PtMn₂ (Immm, no. 71) by PET-OMat-S (machine-learned potential) (remark: not the ground state; without LO-TO splitting) => top zone-centre optical mode 283 cm^-1
MnNbBi₂ (P-3m1, no. 164) by PET-OMat-S (machine-learned potential) (remark: without LO-TO splitting) => top zone-centre optical mode 171 cm^-1
GaAl₂BAs₄ (Cm, no. 8), +2.4% [100] uniaxial strain, lateral dimensions fixed by HSE06@PBE => computed Eg (direct) 0.909 eV
NaBiTiSnO₆ (R3, no. 146), -3% [11-20] uniaxial strain, lateral dimensions fixed by DFT-PBEsol (remark: doubtful) => directionally averaged hole effective mass (harmonic mean) 1.525 m_e
3C-SiC (F-43m, no. 216), biaxial ε∥ = -0.5%, (001) plane by SCAN => mean atomic volume 10 Å³/atom; vs measured: unstrained SiC (F-43m): volume 10.35 Å³/atom (diffraction)
AuCu3Sn4 (C2/m), +1.6% biaxial strain in the (001) plane by DFT-PBEsol => maximum first-shell Cu–neighbour separation r_max 2.810 angstrom, lattice strain Δd/d0 of the (001) planes -1.368 %
Cu₄V₂O₇ (C222₁, no. 20) by PBE+U => magnetization M 0.0 μB/atom
SrCaAsI (Pmm2, no. 25), biaxial ε∥ = -0.5%, (001) plane by DFT-PBEsol => computed band gap Eg 0.6 eV
Sr₂ZrNbO₆ (P4/mmm, no. 123) by DFT-PBEsol (remark: doubtful: it includes the strain energy of another functional's geometry) => formation energy -3.1 eV/atom
D019 Fe₃Sn (P6₃/mmc, no. 194), ferromagnetic by AM05 => density of states N(E) averaged over approximately EF ± 0.2 eV 0.652 states/eV per atom, spin polarization ratio near the Fermi energy -5.48 %, largest local spin magnetic moment μ_spin 2.371 μB; vs measured: Fe3Sn (D0_19, P63/mmc): ordered moment 2.27 μB (for Fe, 77 K)
Rb₂Ag₈Te₃Se₃ (Pmm2, no. 25) by optB86b-vdW => density of states N(E) averaged over approximately EF ± 0.4 eV 0.353 states/eV per atom
KCuH₃ (I4/mcm, no. 140), -2.4% [110] uniaxial strain by DFT-PBEsol (remark: doubtful: the cells may differ in a second way, such as a distortion that only some of them made, so their differences needn't come from the stated change) => average nearest-neighbor distance ⟨dNN⟩ 1.816 angstrom
PtBi2 (I4/mmm) by r2SCAN+rVV10 => mean atomic volume 25 Å³/atom; vs measured: PtBi2 (Pa-3): volume 25.08 Å³/atom (diffraction)
Zr₂FeCu₃ (R-3m, no. 166) by optB86b-vdW (remark: doubtful) => mean atomic volume 14 Å³/atom
IrCuAl₄ (Cmmm, no. 65) by PET-OMat-S (machine-learned potential) (remark: without LO-TO splitting) => top zone-centre optical mode 388 cm^-1
Au4SSe (Amm2) by DFT-PBE (remark: without LO-TO splitting) => top zone-centre optical mode 290 cm^-1